{"formula": "Pb₆S₅Se", "sg": "C2/m, No. 12", "xc": "r2SCAN meta-GGA", "E_form [eV atom⁻¹]": -0.67}
{"formula": "Sr₂Ca₂Bi₂O", "sg": "Imm2, No. 44", "xc": "r2SCAN meta-GGA", "lowest optical-branch frequency at the BZ center (negative for an imaginary mode) [cm^-1]": 50.54}
{"formula": "HgCd₃S₃Se", "sg": "P3m1, No. 156", "xc": "r2SCAN meta-GGA", "average volume per atom [Å^3/atom]": 26.4}
{"formula": "Ni", "xc": "DFT (PBE)", "density of electronic states g(E) within roughly 0.2 eV on either side of the Fermi level [states/eV per atom]": 1.671, "mean Fermi velocity ⟨vF⟩ [10⁵ m/s]": 2.877, "spin polarization near the Fermi level [%]": -79.71, "maximum local spin moment [Bohr magnetons]": 0.671, "experimental value": "ordered moment 0.6 μB (for Ni, reduced to saturation at 0 K)"}
{"formula": "La₂ScAlO₆", "sg": "P4/mmm, No. 123", "case": "under 4.5 GPa", "xc": "optB86b-vdW", "CBM effective mass [m_0]": 0.61}
{"formula": "Sb₂S₃", "case": "freestanding sheet", "xc": "r2SCAN+D3(BJ)", "E_vac − E_CBM [eV]": 4.88}
{"formula": "CdSnO₃", "sg": "R32, No. 155", "case": "ε_biax = +1.6% in the (112̄0) plane, all other strains zero", "xc": "DFT (PBEsol)", "computed smallest direct gap [eV]": 0.446, "experimental value": "unstrained CdSnO3 (Pnma): optical gap 3.0 eV (at an unstated temperature)"}
{"formula": "HfTiSe₃Te", "sg": "P2₁/m, No. 11", "xc": "rev-vdW-DF2", "unit-cell parameter a [Å]": 6.380, "unit-cell parameter b [Å]": 3.674, "c-axis length [Å]": 12.47, "D_calc [g cm⁻³]": 6.715, "mean nearest-neighbour (NN) spacing [Å]": 2.649, "conventional unit-cell parameter β [°]": 90.05}
{"formula": "Mg₃ZnSe₄", "sg": "Pm3̄m, No. 221", "xc": "rSCAN", "computed band gap Eg [eV]": 0.00}
{"formula": "TiSiO₄", "sg": "Cmmm, No. 65", "case": "in the unit cell of HfSiO₄", "xc": "DFT (PBE)", "bulk modulus B [GPa]": 142}
{"formula": "Ba₂Bi₂Se₅", "sg": "P3̄m1, No. 164", "xc": "r2SCAN+rVV10", "computed smallest direct gap [eV]": 0.710}
{"formula": "WMo", "sg": "P2/m, No. 10", "case": "(001) in-plane biaxial strain of +3%", "xc": "EAM (force field)", "average volume per atom [Å^3/atom]": 16.4}
{"formula": "GaTe", "case": "freestanding sheet, isotropic in-plane strain of +0.75%", "xc": "DFT (PBE)", "E_vac − E_CBM [eV]": 3.90}
{"formula": "TiNbCu₃", "sg": "I4mm, No. 107", "xc": "DFT-LDA", "magnetic moment per atom [μ_B/atom]": 0.00}
{"formula": "MoAsBr", "sg": "P6̄m2, No. 187", "case": "in the unit cell of MoPBr", "xc": "rev-vdW-DF2", "density of electronic states g(E) within roughly 0.2 eV on either side of the Fermi level [states/eV per atom]": 0.955}
{"formula": "AuTeI", "sg": "P2₁/c, No. 14", "xc": "PBE+D3(BJ)", "average volume per atom [Å^3/atom]": 31.7, "experimental value": "volume 32.36 Å³/atom (diffraction)"}